Computed values

r2SCAN run on CaPdIn4 (Cmcm, #63) finished: length of lattice vector a = 4.509 Å, cell parameter along the b axis = 16.73 Å, unit cell dimension c = 7.547 Å, density = 7.068 g/cm3, mean nearest-neighbour distance = 2.859 Å
r2SCAN run on Sr2LaMn2O7 (I4mm), no spin finished: length of lattice vector a = 3.744 Å, unit cell dimension c = 20.41 Å, density = 6.222 g/cm3, mean nearest-neighbour distance = 2.072 Å
r2SCAN run on SiTe2 (Pa-3) finished: length of lattice vector a = 6.795 Å, density = 5.997 g/cm3, mean nearest-neighbour distance = 2.789 Å, min. Te–1NN distance = 2.789 Å, maximum first-shell Te–neighbour separation r_max = 3.349 Å; vs observed: SiTe2 (CdI2 type, P-3m1): density = 4.39 g/cm³ (pycnometry)
PBEsol run on Si3W2C2N3 (R3m), at 16 GPa finished: length of lattice vector a = 2.756 Å, unit cell dimension c = 38.55 Å, density = 10.18 g/cm3, mean nearest-neighbour distance = 1.964 Å
HSE06+D3 run on C6H6BIO2 (P-1, #2), under 1 GPa finished: length of lattice vector a = 4.779 Å, cell parameter along the b axis = 7.016 Å, unit cell dimension c = 10.71 Å, density = 2.312 g/cm3, mean nearest-neighbour distance = 1.177 Å, min. B–1NN distance = 1.362 Å; vs observed: C6H6BIO2 (P-1): a = 4.913, b = 7.259, c = 11.19 Å (single crystal, 193 K, single-crystal X-ray diffraction, on the paper's own axes)
r2SCAN run on Ru2AgCu3 (Amm2, #38), +3% [001] uniaxial strain finished: length of lattice vector a = 4.397 Å, cell parameter along the b axis = 2.492 Å, unit cell dimension c = 14.81 Å, density = 10.25 g/cm3, mean nearest-neighbour distance = 2.492 Å, min. Cu–1NN distance = 2.492 Å
r2SCAN run on LaWO4 (C2/c, #15), (010) biaxial strain, ε = +1% finished: length of lattice vector a = 7.065 Å, cell parameter along the b axis = 11.49 Å, unit cell dimension c = 5.173 Å, density = 7.782 g/cm3, mean nearest-neighbour distance = 1.993 Å, min. O–1NN distance = 1.857 Å
r2SCAN+D3(BJ) run on Bi2TeI (R-3m, #166), (0001) biaxial strain, ε = -2.4% finished: length of lattice vector a = 4.276 Å, unit cell dimension c = 56.92 Å, density = 7.433 g/cm3, mean nearest-neighbour distance = 3.079 Å, min. I–1NN distance = 3.261 Å, maximum first-shell I–neighbour separation r_max = 3.261 Å; vs observed: unstrained Bi2TeI (R-3m): a = 4.38 Å (XRD)
PBEsol run on Pb4Zn3Se7 (R3m, #160), under 4 GPa finished: length of lattice vector a = 3.947 Å, unit cell dimension c = 69.83 Å, density = 8.341 g/cm3, mean nearest-neighbour distance = 2.775 Å, min. Pb–1NN distance = 2.941 Å, maximum first-shell Pb–neighbour separation r_max = 2.979 Å
r2SCAN run on Y3Pd (Cmcm, #63), under 6 GPa finished: length of lattice vector a = 3.731 Å, cell parameter along the b axis = 11.99 Å, unit cell dimension c = 8.987 Å, density = 6.167 g/cm3, mean nearest-neighbour distance = 2.887 Å, mean bond length between the Pd site and its 8 nearest neighbours = 2.961 Å
r2SCAN+D3(BJ) run on Br (C2/m, #12) finished: length of lattice vector a = 7.062 Å, cell parameter along the b axis = 4.055 Å, unit cell dimension c = 5.255 Å, density = 3.932 g/cm3, mean nearest-neighbour distance = 2.319 Å, β angle of the conventional unit cell = 116.2 °; vs observed: Br2 (orthorhombic, Cmce): density = 4.05 g/cm³ (123 K)
r2SCAN run on monoclinic Bi2O3 finished: length of lattice vector a = 5.881 Å, cell parameter along the b axis = 8.180 Å, unit cell dimension c = 7.498 Å, density = 9.306 g/cm3, mean nearest-neighbour distance = 2.160 Å, β angle of the conventional unit cell = 112.8 °; vs observed: a = 5.849, b = 8.164, c = 7.504 Å (alpha, monoclinic, 300 K, synchrotron powder XRD, on the paper's own axes), density = 9.39 g/cm³ (α)
r2SCAN run on YHf2Al4 (I4/mmm, #139), (001) biaxial strain, ε = +0.8% finished: length of lattice vector a = 7.045 Å, unit cell dimension c = 5.718 Å, density = 6.480 g/cm3, mean nearest-neighbour distance = 2.810 Å, min. Y–1NN distance = 3.056 Å, maximum first-shell Y–neighbour separation r_max = 3.056 Å
r2SCAN run on Fr2CuCl5 (P4/mmm, #123), (001) biaxial strain, ε = +1.5% finished: length of lattice vector a = 7.410 Å, unit cell dimension c = 5.108 Å, density = 4.066 g/cm3, mean nearest-neighbour distance = 2.670 Å, min. Cl–1NN distance = 2.292 Å, maximum first-shell Cl–neighbour separation r_max = 2.554 Å
PBEsol run on Na2MnSnSe4 (I-4, #82), -1.2% [001] uniaxial strain finished: length of lattice vector a = 6.856 Å, unit cell dimension c = 9.527 Å, density = 3.971 g/cm3, mean nearest-neighbour distance = 2.590 Å, min. Se–1NN distance = 2.464 Å, maximum first-shell Se–neighbour separation r_max = 2.993 Å
PBEsol run on ZnGeO3 (Amm2, #38) finished: length of lattice vector a = 3.014 Å, cell parameter along the b axis = 5.569 Å, unit cell dimension c = 8.519 Å, density = 4.321 g/cm3, mean nearest-neighbour distance = 1.804 Å
r2SCAN run on TiCo4Al3 (I4/mmm, #139), under 12 GPa finished: length of lattice vector a = 3.966 Å, unit cell dimension c = 11.27 Å, density = 6.827 g/cm3, mean nearest-neighbour distance = 2.419 Å, min. Co–1NN distance = 2.412 Å, maximum first-shell Co–neighbour separation r_max = 2.442 Å
r2SCAN run on In3Al2N4As (Imm2, #44), (001) biaxial strain, ε = +0.8% finished: length of lattice vector a = 3.453 Å, cell parameter along the b axis = 3.608 Å, unit cell dimension c = 24.89 Å, density = 5.671 g/cm3, mean nearest-neighbour distance = 2.082 Å, min. In–1NN distance = 2.159 Å
HSE06 run on pyrite-type PtN2 finished: length of lattice vector a = 4.783 Å, density = 13.54 g/cm3, mean nearest-neighbour distance = 1.632 Å, min. Pt–1NN distance = 2.066 Å, maximum first-shell Pt–neighbour separation r_max = 2.066 Å; vs observed: a = 4.804 Å (synchrotron X-ray diffraction)
HSE06 run on MgHg3SeSTe2 (Cm) (remark: doubtful: two programs disagree under PBEsol) finished: length of lattice vector a = 14.66 Å
r2SCAN run on TiNb3Ga4 (Pmm2, #25), (001) biaxial strain, ε = +1% finished: length of lattice vector a = 3.564 Å, cell parameter along the b axis = 3.784 Å, unit cell dimension c = 9.853 Å, density = 7.567 g/cm3, mean nearest-neighbour distance = 2.549 Å, min. Nb–1NN distance = 2.629 Å
rVV10 run on CH3Cl (P21/c, #14) (remark: doubtful) finished: length of lattice vector a = 4.121 Å
r2SCAN run on AlGa3P2As2 (R3m, #160) finished: length of lattice vector a = 3.933 Å, unit cell dimension c = 38.54 Å, density = 4.322 g/cm3, mean nearest-neighbour distance = 2.386 Å
r2SCAN run on InGaSbAs (Cm, #8), under 1 GPa finished: length of lattice vector a = 14.29 Å, cell parameter along the b axis = 4.303 Å, unit cell dimension c = 7.457 Å, density = 5.607 g/cm3, mean nearest-neighbour distance = 2.559 Å, min. Ga–1NN distance = 2.459 Å
PBEsol run on Cr3Ge (Fm-3m, #225), (111) biaxial strain, ε = +1% finished: length of lattice vector a = 5.781 Å, density = 7.860 g/cm3, mean nearest-neighbour distance = 2.472 Å, min. Ge–1NN distance = 2.483 Å, maximum first-shell Ge–neighbour separation r_max = 2.510 Å, strain component in the direction normal to (111) = -0.666 %; vs observed: unstrained Cr3Ge (cubic, Pm-3n): density = 7.28 g/cm³
HSE06 run on Pb4CdS5 (I4, #79) finished: length of lattice vector a = 9.260 Å, unit cell dimension c = 5.957 Å, density = 7.161 g/cm3, mean nearest-neighbour distance = 2.771 Å
r2SCAN run on V3Cr3Sb2 (R32, #155), under 5 GPa finished: length of lattice vector a = 6.761 Å, unit cell dimension c = 8.296 Å, density = 8.379 g/cm3, mean nearest-neighbour distance = 2.457 Å, min. Sb–1NN distance = 2.654 Å, maximum first-shell Sb–neighbour separation r_max = 2.697 Å
PBEsol run on Hg2Zn3Se2STe2 (P1, #1), ordering with Cm symmetry, 54% of pairs unlike finished: length of lattice vector a = 4.188 Å, cell parameter along the b axis = 7.291 Å, unit cell dimension c = 9.387 Å, density = 6.608 g/cm3, mean nearest-neighbour distance = 2.486 Å
r2SCAN run on NbRu5CoAl5 (I-4m2, #119), under 6 GPa finished: length of lattice vector a = 4.202 Å, unit cell dimension c = 17.78 Å, density = 8.379 g/cm3, mean nearest-neighbour distance = 2.553 Å, min. Al–1NN distance = 2.526 Å, maximum first-shell Al–neighbour separation r_max = 3.043 Å
HSE06 run on GaAl3BN5 (Cm, #8) finished: length of lattice vector a = 9.907 Å, cell parameter along the b axis = 2.999 Å, unit cell dimension c = 7.356 Å, density = 4.018 g/cm3, mean nearest-neighbour distance = 1.768 Å, β angle of the conventional unit cell = 118.9 °
r2SCAN+D3(BJ) run on Ca2Al2Te5 (P-3m1) finished: length of lattice vector a = 4.322 Å, unit cell dimension c = 18.16 Å, density = 4.362 g/cm3, mean nearest-neighbour distance = 2.751 Å
PBEsol run on Pt3Mn4 (R3, #146), under 5 GPa (remark: not the ground state; doubtful: the cells may be in different spin or electronic states, so their differences needn't come from the stated change) finished: length of lattice vector a = 6.967 Å, unit cell dimension c = 6.587 Å, density = 14.48 g/cm3, mean nearest-neighbour distance = 2.592 Å, min. Pt–1NN distance = 2.586 Å, maximum first-shell Pt–neighbour separation r_max = 2.756 Å